Q: What does SevenNet-l3i5 (machine-learned potential) give for TaV2 [Cmmm]?
A: The volume is 15.1 A^3/atom.
Experiment gives TaV2 (Fd-3m) a volume of 15.29 Å³/atom (diffraction).

Task: estimate the r2SCAN result for bcc cobalt.
Answer: volume 11.0 A^3/atom
Experimentally, Co (Fm-3m) has a volume of 11.13 Å³/atom (diffraction).

Q: What does r2SCAN+rVV10 give for CdSnSSe [Pmm2] (at 4 gigapascals)?
A: The volume is 22.1 A^3/atom.

Task: estimate the PET-OMat-S (machine-learned potential) result for Zr2PtNi [Amm2].
Answer: volume 18.1 A^3/atom

Q: What does r2SCAN+rVV10 give for SnCo2SeS2 [C2/m]?
A: The volume is 16.5 A^3/atom.

Task: estimate the PET-OMat-S (machine-learned potential) result for TaRuCo2 [I4/mmm] (biaxially strained by +0.8% in the (001) plane).
Answer: volume 13.1 A^3/atom

Q: What does rev-vdW-DF2 give for β-vanadium pentoxide (+1% [010] uniaxial strain)?
A: The volume is 11.5 A^3/atom.
In the lab, unstrained V2O5 (Pmmn) shows a volume of 12.65 Å³/atom (diffraction).

Task: estimate the PBEsol result for NiAg2Cu4 [R3m] (at 15 gigapascals).
Answer: volume 11.9 A^3/atom

Q: What does r2SCAN give for ScTaCo4Ga2 [P-6m2]?
A: The volume is 14.0 A^3/atom.

Task: estimate the r2SCAN result for NiIn4Ag [P4/mmm] (biaxially strained by +1.5% in the (001) plane).
Answer: volume 21.0 A^3/atom

Task: estimate the PBEsol result for ZrVO4 [P2/c] (spin polarisation off).
Answer: volume 10.2 A^3/atom

Q: What does optPBE-vdW give for Hf4Mo [R-3m]?
A: The volume is 20.8 A^3/atom.

Q: What does PET-OMat-S (machine-learned potential) give for zinc gallium selenide [Fd-3m] (-4.5% [110] uniaxial strain)?
A: The volume is 22.4 A^3/atom.

Task: estimate the HSE06+D3(BJ) result for C4H8N2OS [P21/c] (at 4 gigapascals).
Answer: volume 7.9 A^3/atom
In the lab, C4H8N2OS (P21/c) at ambient pressure shows a volume of 10.29 Å³/atom (298 K, diffraction).

Q: What does MACE-MPA-0 (machine-learned potential) give for CuAl3P2Se2 [P-4m2]?
A: The volume is 21.5 A^3/atom.

Q: What does HSE06+D3 give for carbon disulfide [Pbcn]?
A: The volume is 30.3 A^3/atom.

Task: estimate the MACE-MPA-0 (machine-learned potential) result for InAlS3 [R3c] (-1% biaxial strain in the (0001) plane).
Answer: volume 19.6 A^3/atom

Task: estimate the PBEsol result for BaSrRu2O6 [Imm2] (+0.75% [001] uniaxial strain).
Answer: volume 12.3 A^3/atom

Task: estimate the PBEsol result for Pb7SSe4Te2 [R-3m] (+1.6% [11-20] uniaxial strain).
Answer: volume 29.5 A^3/atom

Q: What does r2SCAN give for CuHfN2 [I41/amd]?
A: The volume is 11.3 A^3/atom.

Q: What does r2SCAN+SOC give for Ni2GeS4 [Fd-3m] (biaxially strained by +1.5% in the (001) plane)?
A: The volume is 16.8 A^3/atom.

Task: estimate the PET-OMat-S (machine-learned potential) result for Nb2PtSi2 [Immm].
Answer: volume 15.6 A^3/atom

Q: What does r2SCAN give for RuAl2 [I4/mmm]?
A: The volume is 13.7 A^3/atom.

Task: estimate the HSE06 result for Sc8Pt4Cu2ZnCd [P2/m] (biaxially strained by -1.6% in the (001) plane).
Answer: volume 17.8 A^3/atom

Task: estimate the SCAN+rVV10 result for K2ZrPoO6 [Fm-3m].
Answer: volume 13.9 A^3/atom

Task: estimate the r2SCAN+rVV10 result for CaPdPO6 [P312] (biaxially strained by -1.2% in the (0001) plane).
Answer: volume 11.2 A^3/atom

Task: estimate the r2SCAN result for Hf2PtGe [P21/m].
Answer: volume 18.9 A^3/atom

Task: estimate the r2SCAN result for Ba6Se4S [C2/m] (biaxially strained by +2% in the (100) plane).
Answer: volume 40.1 A^3/atom

Q: What does PBEsol give for La2NiLiGe4 [Amm2]?
A: The volume is 19.3 A^3/atom.

Q: What does BEEF-vdW give for H8N2ClF [F-43m] (at 2.5 gigapascals)?
A: The volume is 7.8 A^3/atom.

Q: What does HSE12 give for Sc2ZnAl [P4/mmm]?
A: The volume is 19.0 A^3/atom.

Q: What does rVV10 give for C24H15F6O8PTe8 [P-1]?
A: The volume is 13.2 A^3/atom.